GGA-PBEsol run on K2Sn2O5 (C2/m, monoclinic) finished: calculated electronic band gap = 1.41 eV
DD-RSH-CAM run on ordered K2CuAs0.5Sb0.5 (Amm2, orthorhombic), -2% strain applied along the [100] axis finished: calculated electronic band gap = 1.97 eV
r2SCANh run on CdTeMoO6 (P21212, orthorhombic), in the unit cell of CoTeMoO6 finished: calculated electronic band gap = 3.88 eV [experimental value: unstrained CdTeMoO6 (tetragonal, P-421m): band gap 3.59 eV]
HSE06 run on ordered Zn2PdGa0.5Al0.5 (P-6m2, hexagonal) finished: calculated electronic band gap = 0.00 eV
HSE06 run on ordered K0.5Rb0.5CdIrCl6 (C2, monoclinic), under uniaxial strain of +2% in the [100] direction, other dimensions fixed finished: calculated electronic band gap = 3.81 eV
PBEsol+DMFT run on TiV2SnS8 (P2/m, monoclinic) finished: calculated electronic band gap = 0.00 eV
evGW0@r2SCAN run on Sr2PdH4 (I4/mmm, tetragonal), in the unit cell of Ca2PdH4 finished: calculated electronic band gap = 1.29 eV
TASK run on ordered Ga0.5Al0.5BP2 (P3m1, trigonal) finished: calculated electronic band gap = 0.86 eV
HSE06 run on Sn3WSe8 (R-3m) finished: calculated electronic band gap = 0.00 eV
LDA run on Ca3SnF2 (Cmcm), at 1 GPa finished: calculated electronic band gap = 0.97 eV
HSE06 run on Y3CoTe (P21/m, monoclinic) finished: calculated electronic band gap = 0.00 eV
HSE06 run on Sb4GaP3As2 (Cm), on the lattice of In4GaP3As2 finished: calculated electronic band gap = 0.00 eV
HSE06 run on Gd2Ag2In (P4/mbm, tetragonal), in the unit cell of Gd2Ni2In finished: calculated electronic band gap = 0.00 eV
r2SCAN+SOC run on ScRhSnAl4 (P4/mmm, tetragonal) finished: calculated electronic band gap = 0.00 eV
SOGGA run on Ti5Se4 (I4/m), at 7.5 GPa finished: calculated electronic band gap = 0.00 eV
B3LYP run on ordered Mg0.25Hg0.5Zn0.25Te (Pmm2, orthorhombic), -3% strain applied along the [001] axis finished: calculated electronic band gap = 1.44 eV
r2SCAN+rVV10 run on In5P2N2Sb (C2) finished: calculated electronic band gap = 0.00 eV
PBEsol+D3 run on In4Al2NAs5 (P3m1) finished: calculated electronic band gap = 0.00 eV
HSE06 run on BaNb2O6 (Pmma, orthorhombic), biaxially strained by -0.8% in the (010) plane finished: calculated electronic band gap = 3.27 eV [experimental value: unstrained BaNb2O6 (C2221): band gap 3.84 eV (powder, diffuse reflectance)]
HSE06 run on TiMo2TaSi4 (Pmm2, orthorhombic), biaxially strained by -1.2% in the (100) plane finished: calculated electronic band gap = 0.00 eV
HSEsol run on Ca2Ga2O5 (Ima2), +1.2% uniaxial strain along [010] finished: calculated electronic band gap = 3.77 eV
DD-RSH-CAM run on CO2 (Pnma, orthorhombic), at 1 GPa finished: calculated electronic band gap = 12.17 eV
GGA-PBEsol run on SrMnZn3 (Pm-3m) (remark: not the ground state) finished: calculated electronic band gap = 0.00 eV
HSE06 run on ordered In0.5Ga0.5P (P3m1, trigonal), biaxially strained by -1.5% in the (0001) plane finished: calculated electronic band gap = 1.50 eV [experimental value: unstrained In0.5Ga0.5P (alloy, F-43m): band gap 1.98 eV]